At the DFT (PBE) level, lithium thiophosphate [I-42m] ((110) biaxial strain, ε = -0.75%) shows a unit-cell parameter a of 5.584 Å, a length of lattice vector c of 10.12 Å, a density of 1.896 g/cc, a mean NN distance of 2.209 Å, a shortest center-to-vertex distance in the Li coordination polyhedron of 2.401 Å and a distance from Li to its farthest first-shell neighbor of 2.569 Å.
According to PET-OMat-S (machine-learned potential), AlB2-type tantalum diboride [P6/mmm] (keeping the MoB₂ lattice) has a G_Hill of 190.5 GPa, a Young's modulus (Voigt–Reuss–Hill average) of 473.8 GPa, an elastic stiffness constant C11 of 619.2 GPa, an elastic stiffness constant C12 of 93.81 GPa, an elastic stiffness constant C13 of 253.5 GPa and an elastic stiffness constant C33 of 355.5 GPa. Experiment gives unstrained TaB2 (P6/mmm) a shear modulus of 228 GPa (powder) and a Young's modulus of 551 GPa (powder).
According to r2SCAN+rVV10, BN [P63/mmc] (-1% biaxial strain in the (0001) plane) has a lowest optical-branch frequency at the BZ center (negative for an imaginary mode) of 52.81 cm^-1.
According to PET-MAD-S 1.6 (machine-learned potential), HfMoN₄Ti₂ [P3m1] (3 GPa) has a mean atomic volume of 9.9 Å^3/atom.
At the DFT (PBE) level, Li2BiNbS6 [R3] (on the lattice of Li2TaNbS6) shows a calculated band gap of 0.00 eV.
At the r2SCAN meta-GGA level, ScPb2NbO6 [Amm2] shows a hole effective mass (harmonic mean over directions) of 0.619 m_0.
According to GFN1-xTB (tight binding), silver [Im-3m] has an elastic stiffness constant C11 of 98.57 GPa, an elastic stiffness constant C12 of 114.9 GPa and an elastic stiffness constant C44 of 45.04 GPa.
At the DFT-LDA level, a two-dimensional crystal of GeSb₂SeTe₃ (uniaxial strain εxx = +0.5%, x ∥ shortest lattice vector) (remark: doubtful: the k-points may have missed a band edge, or a crossing of bands) shows an IP of 5.26 eV.
At the PET-MAD-S 1.6+D3(BJ) (machine-learned potential) level, Bi2Sb2S3Te3 [Cm] (+0.75% uniaxial strain along [010]) shows a total energy per atom referenced to zero strain of 0.284 meV per atom and a uniaxial stress σ (positive in tension) of 0.400 GPa.
According to vdW-DF-cx, HfN₄TiZr₂ [C2/m] (+2% [001] uniaxial strain, lateral dimensions fixed) has a calculated band gap of 0.00 eV.
According to DFT-LDA, D022 titanium trialuminide has a mean atomic volume of 15.2 Å^3/atom.
At the PBE+D3(BJ) level, MoSSe [P-6m2] ((0001) biaxial strain, ε = -0.8%) shows a unit-cell parameter a of 3.185 Å, a length of lattice vector c of 12.44 Å, a density of 6.293 g/cc, a mean NN distance of 2.459 Å, a shortest center-to-vertex distance in the Mo coordination polyhedron of 2.407 Å and a distance from Mo to its farthest first-shell neighbor of 2.511 Å.